Calculated properties

compound, symmetry, case, method, remark, result, expt.
HfMoN2, P-6m2, "O substituting for N, 1 in 18", LAK, -, density of states within about 0.4 eV of the Fermi level 0.275 states/eV per atom, -
Y4O3S3, "Pm, no. 6", -, DFT (PBEsol), -, lattice constant a 6.327 Å; lattice constant b 3.761 Å; lattice constant c 7.747 Å; density 4.519 g/cm³; mean distance to the nearest neighbour 2.362 Å; β of the conventional cell 94.90 °, -
Ir2Pd3 (001) surface, "Immm, no. 71", 13.6-Å-thick slab, DFT (PBEsol), -, work function 4.99 eV, -
LaTaN2O, Fmmm, "(110) surface, 5.6 Å film", DFT (PBEsol), -, mean distance to the nearest neighbour 2.029 Å; distance between the film's outermost nuclei 4.779 Å; shortest distance between two atoms 1.858 Å, -
ordered Ti2TaMo0.5W0.5Si4, "Amm2, no. 38", -, r2SCAN meta-GGA, -, density 7.346 g/cm³; mean distance to the nearest neighbour 2.612 Å; lattice constant a 8.106 Å; lattice constant b 6.068 Å; lattice constant c 9.723 Å; mean distance from Mo to its 12 nearest neighbours 2.762 Å, -
VWMoSi6 (100) surface, "Fmm2, no. 42", 6.8-Å-thick slab, r2SCAN+SOC, -, work function 4.22 eV, -
normal spinel Mg2TiO4, -, "v_Ti⁰ center, 28-atom host supercell, chemical potentials taken from the elemental phases", DFT (PBE), -, formation energy 15.60 eV, -
epsilon-FeSi-type NiSi (001) surface, -, 11.2-Å-thick slab, r2SCAN meta-GGA, -, work function 4.78 eV, NiSi (Pnma): work function = 4.84 eV (approximate value)
nantokite (CuCl), -, "(110) facet, 9.4-Å-thick slab", DFT-LDA, -, ionization energy 5.52 eV, -
Zr3NbC4, "R-3m, no. 166", "N_C center (next to 6 Zr), 1 of 16 replaced", DFT (PBEsol), -, substitution energy -2.39 eV, -
As2Se3, "C2/m, no. 12", "isolated sheet, 1-layer", GLLB-SC, -, calculated smallest direct gap 1.495 eV, "bulk As2Se3 (phase not stated): smallest direct gap = 2.2 eV (single crystal, optical absorption and photoconduction)"
ordered Cs2Na0.5Li1.5SiO4, "P1, no. 1", -, TPSS, doubtful: it includes the strain energy of another functional's geometry, energy of mixing from Cs2Li2SiO4 and Cs2Na2SiO4 in the P-1 structure 15.91 meV/atom, -
chalcopyrite BeSnAs2, -, "Ge_Sn center, 1 of 8 replaced", HSEsol, -, calculated widest gap near the Fermi level 1.221 eV; calculated gap between filled and empty levels 1.221 eV, -
HfWO4, Cmmm, -, DFT-LDA, doubtful: it includes the strain energy of another functional's geometry, formation energy -2.96 eV per atom, -
W2MoSi6, "C222, no. 21", -, PET-OMAD-S (machine-learned potential), -, volume 13.3 Å³ per atom, -
ordered InAs0.375P0.125Sb0.5, "P3m1, no. 156", -, PET-OMAD-S (machine-learned potential), -, bulk modulus 46 GPa, -
Ti2HfCN2, "I4/mmm, no. 139", -, r2SCAN meta-GGA, -, density of states within about 0.4 eV of the Fermi level 0.362 states/eV per atom, -
ScZrCu2, "P4/mmm, no. 123", "Sc_Cu⁰ center, supercell of 32 atoms", DFT (PBEsol), -, mean outward shift of the defect site's first shell of neighbours 0.016 Å; largest shift of a host atom 0.146 Å, -
In2Ga3N5, C2, -, PET-MAD-S 1.6 (machine-learned potential), -, transverse speed of sound in a polycrystal 3.559 km/s; elastic Debye temperature 503.6 K, -
TaN, -, "(10-10) film, about 7 Å thick, with Nb for the outermost Ta", revPBE, -, density of states within about 0.2 eV of the Fermi level 0.414 states/eV per atom, -
BaSrTiSnO6, "F-43m, no. 216", -, r2SCAN meta-GGA, -, formation energy -2.94 eV per atom, -
Pb3SnO4, Pm, -, LAK, doubtful: it includes the strain energy of another functional's geometry, formation energy -1.44 eV per atom, -
HfSnS2Se2, "Pm, no. 6", "isolated sheet, 1-layer", rev-vdW-DF2, -, cleavage energy 0.33 J/m², -
TiS2, "P-3m1, no. 164", "isolated sheet, 1-layer", optB88-vdW, -, formation energy -1.54 eV per atom, -
MoCoSi (110) surface, "F-43m, no. 216", 9.8-Å-thick slab, r2SCAN meta-GGA, -, calculated band gap 0.00 eV, -
LaAl3, -, "thin (0001)-oriented layer, approximately 9 Å thick, with In on the outermost Al sites", PBE+D3(BJ), -, work function 3.71 eV, -
zincblende GaP, "F-43m, no. 216", "v_Ga⁰ center, Ga-rich limit, 32-atom supercell", DFT (PBE), -, formation energy 4.35 eV, -
ordered WSe1.25Te0.75, "P1, no. 1", "v_Se⁰ center (site 3 of 5), 24-atom host supercell, chemical potentials taken from the elemental phases", PET-MAD-S 1.6 (machine-learned potential), doubtful: it includes the strain energy of another functional's geometry, formation energy 3.52 eV, -
orthorhombic GeS, Pnma, -, PBE0@PBE, -, calculated smallest direct gap 2.412 eV, "smallest direct gap = 1.6 eV (single crystal, room-temperature absorption)"
VNbN2, Cmc21, "(110) surface, 7.9 Å film", DFT (PBEsol), -, surface energy 3.28 J/m², -
HfWTe8, P422, "(100) surface, 13.0 Å film", DFT (PBE), -, work function 4.61 eV, -
In2SeS, P3m1, "sheet, 1 layer", HSE06 hybrid DFT, -, calculated band gap 2.63 eV, -